DFT results

When LaF3 (P-3c1) is measured, the thermal conductivity is 5.4 W/(m K) (hexagonal, 250 K) and the thermal conductivity is 5.1 W/(m K) (single crystal, along c).
Q: What does r²SCAN give for trigonal LaF3 (temp. 300 K)?
A: The phononic part of the thermal conductivity for heat flow along the crystallographic a axis is 1.4 W m-1 K-1, the lattice thermal conductivity along [010] is 1.4 W m-1 K-1 and the c-axis lattice thermal conductivity is 1.6 W m-1 K-1.

Q: What does r²SCAN give for PrSbO4 [P2_1/c] (temp. 600 K)?
A: The phononic part of the thermal conductivity for heat flow along the crystallographic a axis is 1.4 W m-1 K-1, the lattice thermal conductivity along [010] is 2.3 W m-1 K-1 and the c-axis lattice thermal conductivity is 2.7 W m-1 K-1.

Q: What does r²SCAN give for Sr2Bi2O5 [P21/m] (at 600 K)?
A: The phononic part of the thermal conductivity is 1.7 W m-1 K-1, the phonon thermal conductivity of the isotopically pure crystal is 1.7 W m-1 K-1, the lattice thermal conductivity of a polycrystal with 100 nm grains is 1.3 W m-1 K-1, the phonon thermal diffusivity D_ph is 0.80 mm²/s, the volumetric heat capacity at constant volume is 2.09 MJ/(m³ K) and the mode-heat-capacity-weighted average anharmonic linewidth as a percentage of frequency is 6.7.

When EuMg2Sb2 (P-3m1) is measured, the thermal conductivity is 3.7 W/(m K) (polycrystal, 304 K, less the electrons' part).
Q: What does r²SCAN+rVV10 give for EuMg2Sb2 [P-3m1] (at 300 K)?
A: The phononic part of the thermal conductivity for heat flow along the crystallographic a axis is 6.2 W m-1 K-1, the lattice thermal conductivity along [010] is 6.2 W m-1 K-1 and the c-axis lattice thermal conductivity is 6.5 W m-1 K-1.

Q: What does r²SCAN+rVV10 give for SnGeSe2 [Pmn2_1] (temp. 600 K)?
A: The phononic part of the thermal conductivity for heat flow along the crystallographic a axis is 2.0 W m-1 K-1, the lattice thermal conductivity along [010] is 0.42 W m-1 K-1 and the c-axis lattice thermal conductivity is 0.91 W m-1 K-1.

Q: What does r²SCAN give for Zn2GaSbO6 [R3] (temp. 300 K)?
A: The phononic part of the thermal conductivity for heat flow along the crystallographic a axis is 6.8 W m-1 K-1, the lattice thermal conductivity along [010] is 6.8 W m-1 K-1 and the c-axis lattice thermal conductivity is 7.4 W m-1 K-1.

Task: estimate the r²SCAN+rVV10 result for CsLuSe2 [R-3m] (at 300 K).
Answer: phononic part of the thermal conductivity 2.9 W m-1 K-1, phonon thermal conductivity of the isotopically pure crystal 2.9 W m-1 K-1, lattice thermal conductivity of a polycrystal with 100 nm grains 2.2 W m-1 K-1, phonon thermal diffusivity D_ph 2.2 mm²/s, volumetric heat capacity at constant volume 1.32 MJ/(m³ K) and mode-heat-capacity-weighted average anharmonic linewidth as a percentage of frequency 1.4

Task: estimate the r²SCAN result for GaTaO4 [Cmmm] (at 600 K).
Answer: phononic part of the thermal conductivity for heat flow along the crystallographic a axis 6.7 W m-1 K-1, lattice thermal conductivity along [010] 3.5 W m-1 K-1 and c-axis lattice thermal conductivity 11 W m-1 K-1

Task: estimate the r²SCAN+rVV10 result for Ca2GeBr6 [P-31m] (temp. 300 K).
Answer: phononic part of the thermal conductivity for heat flow along the crystallographic a axis 1.8 W m-1 K-1, lattice thermal conductivity along [010] 1.8 W m-1 K-1 and c-axis lattice thermal conductivity 0.51 W m-1 K-1

Task: estimate the r²SCAN+U result for Mg2MnWO6 [R3] (at 600 K).
Answer: phononic part of the thermal conductivity 3.0 W m-1 K-1, phonon thermal conductivity of the isotopically pure crystal 3.1 W m-1 K-1, lattice thermal conductivity of a polycrystal with 100 nm grains 2.4 W m-1 K-1, phonon thermal diffusivity D_ph 0.87 mm²/s, volumetric heat capacity at constant volume 3.51 MJ/(m³ K) and mode-heat-capacity-weighted average anharmonic linewidth as a percentage of frequency 4.6

Q: What does r²SCAN+rVV10 give for NaCl-type CaTe (temp. 300 K)?
A: The phononic part of the thermal conductivity is 12 W m-1 K-1, the phonon thermal conductivity of the isotopically pure crystal is 12 W m-1 K-1, the lattice thermal conductivity of a polycrystal with 100 nm grains is 6.2 W m-1 K-1, the phonon thermal diffusivity D_ph is 9.3 mm²/s, the volumetric heat capacity at constant volume is 1.25 MJ/(m³ K) and the mode-heat-capacity-weighted average anharmonic linewidth as a percentage of frequency is 1.2.

Q: What does r²SCAN+rVV10 give for Rb2NaRhCl6 [P-3m1] (temp. 300 K)?
A: The phononic part of the thermal conductivity is 0.79 W m-1 K-1, the phonon thermal conductivity of the isotopically pure crystal is 0.80 W m-1 K-1, the lattice thermal conductivity of a polycrystal with 100 nm grains is 0.69 W m-1 K-1, the phonon thermal diffusivity D_ph is 0.55 mm²/s, the volumetric heat capacity at constant volume is 1.45 MJ/(m³ K) and the mode-heat-capacity-weighted average anharmonic linewidth as a percentage of frequency is 5.7.